DFT results

With DFT (r2SCAN), we obtain for Sn3GeC2 [#119] a lattice constant a of 3.817 Å, a lattice constant c of 16.26 Å, a density of 6.347 g/cm³, a mean distance to the nearest neighbour of 2.298 Å, a mean distance from Ge to its 2 nearest neighbours of 2.540 Å and a mean distance from Sn to its 2 nearest neighbours of 2.255 Å.
With DFT (r2SCAN), we obtain for YbNi4Cd [#216] (-3% (111) biaxial strain) a lattice constant a of 6.849 Å, a density of 10.78 g/cm³, a mean distance to the nearest neighbour of 2.523 Å, a shortest distance from Yb to its first shell of neighbours of 2.795 Å and a strain normal to the (111) plane of 2.409 %. Experiment gives unstrained YbNi4Cd (F-43m) a = 6.975 Å (single crystal, 295 K, powder XRD with Si standard).
Calculations on chalcopyrite silver aluminum diselenide [#122] with DFT (r2SCAN) yield a lattice constant a of 6.003 Å, a lattice constant c of 10.93 Å, a density of 4.938 g/cm³ and a mean distance to the nearest neighbour of 2.464 Å. As measured, AgAlSe2 (I-42d) has a = 5.968 Å and a density of 5.07 g/cm³ (chalcopyrite, X-ray).
With DFT (r2SCAN), we obtain for GaAsS4 [#82] (external pressure of 1.5 GPa) a lattice constant a of 5.457 Å, a lattice constant c of 9.173 Å, a density of 3.318 g/cm³, a mean distance to the nearest neighbour of 2.193 Å, a shortest distance from As to its first shell of neighbours of 2.176 Å and a longest distance from As to its first shell of neighbours of 2.176 Å.
Calculations on Cu2SiTe3 [#8] with DFT (r2SCAN) yield a lattice constant a of 7.263 Å, a lattice constant b of 12.50 Å, a lattice constant c of 4.230 Å, a density of 5.720 g/cm³, a mean distance to the nearest neighbour of 2.537 Å and a mean distance from Si to its 4 nearest neighbours of 2.584 Å. As measured, Cu2SiTe3 (cubic or tetragonal) has a density of 5.47 g/cm³ (300 K).
Calculations on In5AsSb4 [#8] with DFT (r2SCAN) yield a lattice constant a of 15.16 Å, a lattice constant b of 4.579 Å, a lattice constant c of 11.20 Å, a density of 5.581 g/cm³, a mean distance to the nearest neighbour of 2.765 Å and a β of the conventional cell of 119.6 °.
Calculations on SrMgZn [#129] with DFT (r2SCAN) yield a lattice constant a of 4.589 Å, a lattice constant c of 7.999 Å, a density of 3.496 g/cm³ and a mean distance to the nearest neighbour of 3.049 Å.
With DFT (r2SCAN), we obtain for rutile GeO2 [P42/mnm] (+1% uniaxial strain along [001]) a lattice constant a of 4.399 Å, a lattice constant c of 2.907 Å, a density of 6.176 g/cm³, a mean distance to the nearest neighbour of 1.890 Å, a shortest distance from O to its first shell of neighbours of 1.890 Å and a longest distance from O to its first shell of neighbours of 1.902 Å. Experimentally, unstrained GeO2 (rutile, P42/mnm) has a = 4.39, c = 2.86 Å. Experimentally, unstrained GeO2 (α, tetragonal, P42/mnm) has a density of 6.239 g/cm³ (293 K).
Calculations on CaRhAg [#74] with DFT (r2SCAN) yield a lattice constant a of 5.459 Å, a lattice constant b of 5.470 Å, a lattice constant c of 7.766 Å, a density of 7.184 g/cm³ and a mean distance to the nearest neighbour of 2.875 Å.
Calculations on ZnGa4As4S [#160] with DFT (r2SCAN) yield a lattice constant a of 3.977 Å, a lattice constant c of 48.60 Å, a density of 5.058 g/cm³ and a mean distance to the nearest neighbour of 2.408 Å.
Calculations on WPd3 [#139] (uniaxial [110] strain of +1%) with DFT (r2SCAN) yield a lattice constant a of 3.865 Å, a lattice constant c of 7.940 Å, a density of 14.09 g/cm³, a mean distance to the nearest neighbour of 2.717 Å, a shortest distance from Pd to its first shell of neighbours of 2.717 Å and a longest distance from Pd to its first shell of neighbours of 2.770 Å.
With DFT (r2SCAN), we obtain for V5Ge [#65] a lattice constant a of 4.135 Å, a lattice constant b of 12.31 Å, a lattice constant c of 3.141 Å, a density of 6.801 g/cm³, a mean distance to the nearest neighbour of 2.556 Å and a mean distance from V to its 8 nearest neighbours of 2.586 Å.
Calculations on NaRuF6 [#148] with DFT (r2SCAN) (remark: doubtful: two programs disagree under PBEsol) yield a lattice constant a of 5.232 Å and a lattice constant c of 14.72 Å. Measurements on it find a = 5.31, c = 14.77 Å (powder XRD).
Calculations on In3GaAl2N6 [P3m1] (+2.4% biaxial strain in the (0001) plane) with hybrid DFT (HSE06) yield a lattice constant a of 3.405 Å, a lattice constant c of 16.10 Å, a density of 5.673 g/cm³, a mean distance to the nearest neighbour of 1.989 Å, a shortest distance from In to its first shell of neighbours of 2.106 Å and a longest distance from In to its first shell of neighbours of 2.186 Å.
Calculations on Pb3SnS4 [R-3m] with DFT (r2SCAN) yield a lattice constant a of 4.196 Å, a lattice constant c of 41.12 Å, a density of 6.900 g/cm³, a mean distance to the nearest neighbour of 2.958 Å, a shortest distance from S to its first shell of neighbours of 2.922 Å and a longest distance from S to its first shell of neighbours of 2.987 Å.
With DFT (r2SCAN), we obtain for Mg4SSe2Te [#115] (uniaxial [110] strain of -0.8%) a lattice constant a of 4.257 Å, a lattice constant c of 11.91 Å, a density of 3.193 g/cm³, a mean distance to the nearest neighbour of 2.568 Å, a shortest distance from Se to its first shell of neighbours of 2.578 Å and a longest distance from Se to its first shell of neighbours of 2.586 Å.
Calculations on BSi2As [I-42d] with DFT (r2SCAN) yield a lattice constant a of 5.085 Å, a lattice constant c of 10.04 Å, a density of 3.630 g/cm³ and a mean distance to the nearest neighbour of 2.117 Å.
Calculations on ScTiMn4 [F-43m] (-1% biaxial strain in the (111) plane) with DFT (PBEsol) yield a lattice constant a of 6.731 Å, a density of 6.810 g/cm³, a mean distance to the nearest neighbour of 2.500 Å, a shortest distance from Ti to its first shell of neighbours of 2.773 Å, a longest distance from Ti to its first shell of neighbours of 2.949 Å and a strain normal to the (111) plane of 1.297 %.
With HSE06+D3, we obtain for CaClI [#12] a lattice constant a of 14.39 Å, a lattice constant b of 4.335 Å, a lattice constant c of 7.422 Å, a density of 3.122 g/cm³, a mean distance to the nearest neighbour of 2.877 Å and a β of the conventional cell of 111.5 °.
With DFT (r2SCAN), we obtain for Ba2BiTaO6 [R-3] (at 20 GPa) a lattice constant a of 5.910 Å, a lattice constant c of 13.94 Å, a density of 8.984 g/cm³, a mean distance to the nearest neighbour of 2.106 Å, a shortest distance from Ta to its first shell of neighbours of 1.950 Å and a longest distance from Ta to its first shell of neighbours of 1.950 Å.
With DFT (r2SCAN), we obtain for Ag4AuSn [#5] (uniaxial [001] strain of -2.4%) a lattice constant a of 8.901 Å, a lattice constant b of 5.134 Å, a lattice constant c of 5.518 Å, a density of 11.38 g/cm³, a mean distance to the nearest neighbour of 2.884 Å and a shortest distance from Ag to its first shell of neighbours of 2.882 Å.
Calculations on ZrW2C [P63/mmc] with DFT (r2SCAN) yield a lattice constant a of 3.062 Å, a lattice constant c of 14.76 Å, a density of 13.05 g/cm³ and a mean distance to the nearest neighbour of 2.361 Å.
Calculations on Cu2CdSnSeSTe2 [Cm] with DFT (r2SCAN) yield a lattice constant a of 8.452 Å, a lattice constant b of 8.492 Å, a lattice constant c of 7.228 Å, a density of 5.697 g/cm³, a mean distance to the nearest neighbour of 2.454 Å and a β of the conventional cell of 125.5 °.
Calculations on 1T-NbTe2 [P-3m1] (at 0.5 GPa) with r²SCAN+D3(BJ) yield a lattice constant a of 3.679 Å, a lattice constant c of 6.785 Å, a density of 7.268 g/cm³, a mean distance to the nearest neighbour of 2.792 Å, a shortest distance from Te to its first shell of neighbours of 2.792 Å and a longest distance from Te to its first shell of neighbours of 2.792 Å. Experiment gives NbTe2 (P-3m1) a = 3.66 Å (nanostructure). Experiment gives NbTe2 (hexagonal) at ambient pressure a density of 7.6 g/cm³ (298 K).
With DFT (r2SCAN), we obtain for Rb2ZrCl2I4 [#12] a lattice constant a of 13.07 Å, a lattice constant b of 8.210 Å, a lattice constant c of 6.589 Å, a density of 3.999 g/cm³, a mean distance to the nearest neighbour of 2.869 Å and a β of the conventional cell of 99.07 °.
With DFT (r2SCAN), we obtain for CsMg4As3 [#123] a lattice constant a of 4.474 Å, a lattice constant c of 10.82 Å, a density of 3.487 g/cm³ and a mean distance to the nearest neighbour of 2.799 Å.
Calculations on PbHg3S4 [I-42m] with DFT (r2SCAN) yield a lattice constant a of 6.108 Å, a lattice constant c of 12.08 Å, a density of 6.908 g/cm³, a mean distance to the nearest neighbour of 2.604 Å and a mean distance from Hg to its 4 nearest neighbours of 2.576 Å.
With hybrid DFT (HSE06), we obtain for silicon carbide [#12] (uniaxial [100] strain of -1.2%) a lattice constant a of 9.983 Å, a lattice constant b of 3.087 Å, a lattice constant c of 5.585 Å, a density of 3.133 g/cm³, a mean distance to the nearest neighbour of 1.743 Å and a shortest distance from Si to its first shell of neighbours of 1.902 Å. Measurements on unstrained SiC (6H, P63mc) find a density of 3.21 g/cm³.
With DFT (r2SCAN), we obtain for CsRbTl2Hg2S4 [#3] a lattice constant a of 7.425 Å, a lattice constant b of 5.777 Å, a lattice constant c of 8.196 Å, a density of 5.465 g/cm³, a mean distance to the nearest neighbour of 2.671 Å and a β of the conventional cell of 91.58 °.
With DFT (r2SCAN), we obtain for β-Sn [I41/amd] a lattice constant a of 5.859 Å, a lattice constant c of 3.214 Å, a density of 7.146 g/cm³, a mean distance to the nearest neighbour of 3.038 Å, a shortest distance from Sn to its first shell of neighbours of 3.038 Å and a longest distance from Sn to its first shell of neighbours of 3.214 Å. Measurements on it find a = 5.832, c = 3.181 Å (body-centred tetragonal, 298 K) and a density of 7.3 g/cm³ (A5, 298 K).
Calculations on LaTeSe2O [P4/nmm] with DFT (PBEsol) yield a lattice constant a of 4.104 Å, a lattice constant c of 13.73 Å, a density of 6.327 g/cm³ and a mean distance to the nearest neighbour of 2.558 Å.
With hybrid DFT (HSE06), we obtain for Ca3SiO [Imma] a lattice constant a of 6.645 Å, a lattice constant b of 9.400 Å, a lattice constant c of 6.667 Å, a density of 2.621 g/cm³, a mean distance to the nearest neighbour of 2.508 Å and a mean distance from O to its 6 nearest neighbours of 2.360 Å. Experiment gives it a = 6.67, b = 9.43, c = 6.67 Å (powder X-ray diffraction, on the paper's own axes).